TaMnIrAl in F-43m, -0.75% [111] uniaxial strain; optPBE-vdW; total energy per atom referenced to zero strain 0.836 meV atom⁻¹; σ (uniaxial, tension positive) -2.408 GPa
MnP-type NiSi in Pnma; LDA (remark: doubtful: it includes the strain energy of another functional's geometry); ΔHf -0.59 eV atom⁻¹; vs experiment: formation enthalpy = -86.3 kJ/mol, or -0.447 eV/atom
Cs2SrZnBi2 in P-4m2; HSE12; calculated bandgap energy 0.74 eV
Zn3MoO6 in R3, under biaxial strain of -1% in the (0001) plane; r2SCAN; calculated bandgap energy 2.07 eV
β-beryllium monoxide, uniaxial ε_[110] = +2%, ε⊥ = 0; LDA; calculated bandgap energy 7.16 eV; vs experiment: unstrained BeO (P63mc): band gap = 10.6 eV
Hf2SnS4Se2 in P3m1; r2SCAN+D3(BJ); ΔHf -1.37 eV atom⁻¹
zinc blende SnSi; LAK; ΔH_mix from the Fd-3m end members Si and Sn 188.3 meV atom⁻¹
Ir2SbAsSe2 in P2_1; r2SCAN+D3(BJ)-ATM; ⟨ε∞⟩ 15.78; orientationally averaged refractive index in the long-wavelength limit 3.972
Rb4KH5 in R-3m, under biaxial strain of -2% in the (0001) plane; LDA; calculated bandgap energy 2.40 eV
TlInCl3 in R3, under biaxial strain of +0.75% in the (0001) plane; LDA; calculated bandgap energy 1.79 eV
Si5C3Ge2 in I-4m2, under biaxial strain of +1.6% in the (001) plane; r2SCAN; density of states N(E) averaged over approximately EF ± 0.2 eV 0.125 states/eV per atom; mean in-plane stress (negative in compression) 3.235 GPa
strontium metavanadate in C2/m, under 2 GPa pressure; rev-vdW-DF2; calculated bandgap energy 2.24 eV
Na3Bi2SbTe6 in C2/m; LDA (remark: doubtful: it includes the strain energy of another functional's geometry); mixing energy relative to NaBiTe2 and NaSbTe2 in the R-3m structure 0.721 meV atom⁻¹
TiHf2B6 in P6/mmm; PBEsol; bulk modulus 264 GPa
NbCoMo4 in Cmmm; r2SCAN; density of states N(E) averaged over approximately EF ± 0.2 eV 0.816 states/eV per atom; spin polarization near the Fermi level 15.16 %; maximum local spin moment 1.917 Bohr magnetons
InAl2BN4 in P-42m, under biaxial strain of +2% in the (001) plane; HSE03; calculated min. direct gap 2.847 eV
Cd2HfSnO6 in R3, +3% biaxial strain in the (0001) plane; r2SCAN; unit-cell edge length a 5.701 Å; unit-cell edge length c 13.76 Å; density ρ 7.951 g cm⁻³; average nearest-neighbor distance ⟨dNN⟩ 2.116 Å; distance from cadmium to the closest atom in its first coordination shell 2.258 Å; longest Cd–neighbour distance in the first coordination sphere 2.266 Å
YAlOSe2 in P4/nmm; HISS+SOC (remark: doubtful); electron band mass 0.82 mₑ
layered hexagonal MgMoN2, under biaxial strain of -4.5% in the (10-10) plane; HSE06; calculated min. direct gap 1.981 eV
NbAu4 in I4/m, -0.8% [001] uniaxial strain; HSEsol; density of states N(E) averaged over approximately EF ± 0.2 eV 0.602 states/eV per atom; total energy per atom referenced to zero strain 0.449 meV atom⁻¹; σ (uniaxial, tension positive) -0.984 GPa
Sn4SSe3 in R-3m, -2.4% [1-100] uniaxial strain; r2SCAN; V/N 26.3 Å^3/atom
Nb3MoSi2Ge2 in Pmm2; PET-OMAD-S (machine-learned potential) (remark: doubtful: it relaxed to a cell whose proportions differ from the given one's by over 8%); ΔHf -0.34 eV atom⁻¹
Mg2PN3 in Cmc2_1, +1% [001] uniaxial strain; r2SCAN; unit-cell edge length a 9.703 Å; length of lattice vector b 5.635 Å; unit-cell edge length c 4.755 Å; density ρ 3.107 g cm⁻³; average nearest-neighbor distance ⟨dNN⟩ 1.779 Å; distance from phosphorus to the closest atom in its first coordination shell 1.617 Å; vs experiment: Mg2PN3 (Cmc21): a = 9.759, b = 5.635, c = 4.743 Å (diffraction, on the paper's own axes)
Y2Ru3Cu in R-3m; OFR2; density of states N(E) averaged over approximately EF ± 0.2 eV 1.018 states/eV per atom
cobaltous sulfide in P6_3/mmc, cell parameters taken from TaS; SevenNet-0 (machine-learned potential) (remark: without LO-TO splitting); highest optical phonon frequency at Γ 126 1/cm
Mg7S2Se3Te2 in R3m; r2SCAN; calculated bandgap energy 2.00 eV
LaFeF6 in Fm-3m; PBEsol (remark: doubtful); electron band mass 5.05 mₑ
TaNbAs2 in Imm2; PBEsol; bulk modulus 184 GPa
Pb2Ge2STe3 in R3m, +2.4% biaxial strain in the (0001) plane; PBEsol; total energy per atom referenced to zero strain 7.591 meV atom⁻¹; mean in-plane stress (negative in compression) 1.772 GPa
Mg3Ir2PdIn3 in P-62m; SevenNet-l3i5 (machine-learned potential); V/N 17.9 Å^3/atom
FrYO2 in P6_3/mmc; HSE03+SOC; calculated min. direct gap 4.046 eV
BaAgAl in P4/nmm; HSE06; minimum optical phonon frequency ω_min at the Γ point (imaginary modes negative) 33.16 1/cm